{"compound": "trigonal TiV₂SiC₄", "space_group": "P3m1", "method": "PET-OMAD-S (machine-learned potential)", "remark": "without LO-TO splitting", "ω_max(Γ) [cm-1]": 763}
{"compound": "SeOF2", "space_group": "P21/m", "system": "at 2 GPa", "method": "PBEsol+D3", "volume [Å^3/atom]": 13.2, "lab value": "SeOF2 (Pca21) at ambient pressure: volume 16.44 Å³/atom (diffraction)"}
{"compound": "tetragonal MgCdSe₂", "space_group": "I4₁/amd", "method": "r2SCAN", "theoretical band gap [eV]": 0.73}
{"compound": "MgHgSn2As4", "space_group": "I-4", "method": "HSE06", "theoretical minimum direct energy gap [eV]": 0.412}
{"compound": "monoclinic Pb₂SeS", "space_group": "C2/m", "method": "GAM", "remark": "doubtful", "mh* (harmonic average over directions) [m0]": 0.203}
{"compound": "orthorhombic Sn₂S₃Se", "space_group": "Ima2", "system": "-1% biaxial strain in the (001) plane", "method": "LDA", "E_strain [meV per atom]": 1.436, "average in-plane stress (tensile positive) [GPa]": -1.006}
{"compound": "TaRuRh2", "space_group": "P4/mmm", "method": "HISS", "lowest ω_opt(Γ) (< 0 if imaginary) [cm-1]": 135.2}
{"compound": "tetragonal Mg₂ScSn", "space_group": "P4/mmm", "system": "at 6 GPa", "method": "r2SCAN", "remark": "without LO-TO splitting", "ω_max(Γ) [cm-1]": 311}
{"compound": "rhombohedral In₃AlN₃Sb", "space_group": "R3m", "method": "AM05", "volume [Å^3/atom]": 18.0}
{"compound": "hexagonal CaPd₂Ga₃", "space_group": "P6/mmm", "method": "TM", "N(E) within ~0.2 eV of EF [states/eV per atom]": 0.473}
{"compound": "Li5CuO4", "space_group": "C2/m", "system": "-0.5% biaxial strain in the (100) plane", "method": "HSE06", "theoretical band gap [eV]": 2.76}
{"compound": "orthorhombic TaVSn₂", "space_group": "Imm2", "method": "r2SCAN", "N(E) within ~0.4 eV of EF [states/eV per atom]": 0.617, "max. Γ phonon freq. (computed cell) [cm-1]": 285.4, "enthalpy of mixing ΔH_mix from the P6/mmm end members VSn and TaSn [meV per atom]": 20.81}
{"compound": "HfZrSi2As2", "space_group": "P4mm", "method": "SevenNet-l3i5 (machine-learned potential)", "lowest ω_opt(Γ) (< 0 if imaginary) [cm-1]": 87.70}
{"compound": "hexagonal CrS", "space_group": "P6₃/mmc", "system": "on the lattice of CrSe", "method": "MACE-MPA-0 (machine-learned potential)", "remark": "without LO-TO splitting", "ω_max(Γ) [cm-1]": 216}
{"compound": "tetragonal NbRu₂In", "space_group": "I4/mmm", "method": "r2SCAN", "N(E) within ~0.4 eV of EF [states/eV per atom]": 0.232, "max. Γ phonon freq. (computed cell) [cm-1]": 235.8}
{"compound": "tetragonal Y₃PdMg₂", "space_group": "P4/mmm", "method": "PBEsol", "volume [Å^3/atom]": 24.3}
{"compound": "tetragonal BaMgAsBr", "space_group": "P4/nmm", "method": "PET-MAD-S 1.6 (machine-learned potential)", "remark": "without LO-TO splitting", "ω_max(Γ) [cm-1]": 278}
{"compound": "HfTiMoCu", "space_group": "Imm2", "method": "SOGGA", "N(E) within ~0.4 eV of EF [states/eV per atom]": 0.740}
{"compound": "Mg3Cd3Se2Te4", "space_group": "P3m1", "method": "PBEsol", "me* [m0]": 0.12}
{"compound": "tetragonal Cr₂Mn₃Al", "space_group": "P4/mmm", "system": "at 10 GPa", "method": "optB88-vdW", "N(E) within ~0.2 eV of EF [states/eV per atom]": 0.645}
{"compound": "rhombohedral Mg₂Zn₃Se₃Te₂", "space_group": "R3m", "method": "HSE06", "lowest ω_opt(Γ) (< 0 if imaginary) [cm-1]": 27.79}
{"compound": "tetragonal KLiTe", "space_group": "P4/nmm", "method": "MACE-MPA-0 (machine-learned potential)", "volume [Å^3/atom]": 30.1, "lab value": "volume 30.12 Å³/atom (diffraction)"}
{"compound": "rhombohedral Hf₂TiC₂", "space_group": "R-3m", "method": "HSEsol", "N(E) within ~0.2 eV of EF [states/eV per atom]": 0.335}
{"compound": "InGa3Sb3As", "space_group": "P3m1", "method": "PBEsol", "volume [Å^3/atom]": 28.5}
{"compound": "tetragonal Zr₄CN₂", "space_group": "I-4m2", "method": "r2SCAN", "phonon contribution to the basal-plane electrical resistivity at room temperature [micro-ohm cm]": 53.82, "c-axis resistivity due to electron-phonon scattering at room temperature [micro-ohm cm]": 49.67, "electron-phonon coupling strength λ": 0.901, "electron mean free path at room temperature [nm]": 2.542}
{"compound": "cubic MgIr₂Ga", "space_group": "Fm-3m", "method": "LDA", "N(E) within ~0.2 eV of EF [states/eV per atom]": 0.282, "mean carrier speed at the Fermi energy [10⁵ m/s]": 9.023}
{"compound": "trigonal GaAl₅Sb₆", "space_group": "P3m1", "method": "PBEsol", "remark": "without LO-TO splitting", "ω_max(Γ) [cm-1]": 326}
{"compound": "tetragonal Ni₅Al₄Si", "space_group": "P4/mmm", "method": "HSE06", "lowest ω_opt(Γ) (< 0 if imaginary) [cm-1]": 87.50}
{"compound": "rhombohedral ScGa₂AlO₆", "space_group": "R-3", "method": "MACE-MPA-0 (machine-learned potential)", "remark": "without LO-TO splitting", "ω_max(Γ) [cm-1]": 654}
{"compound": "cubic Mg₃CdTe₄", "space_group": "P-43m", "system": "at 2 GPa", "method": "PET-OMat-S (machine-learned potential)", "volume [Å^3/atom]": 33.2}
{"compound": "trigonal SrSiSO₆", "space_group": "P312", "method": "r2SCAN+rVV10", "formation energy per atom [eV per atom]": -2.27}
{"compound": "Cd2Pb2AsP2Sb", "space_group": "C2", "method": "LDA", "N(E) within ~0.2 eV of EF [states/eV per atom]": 0.074}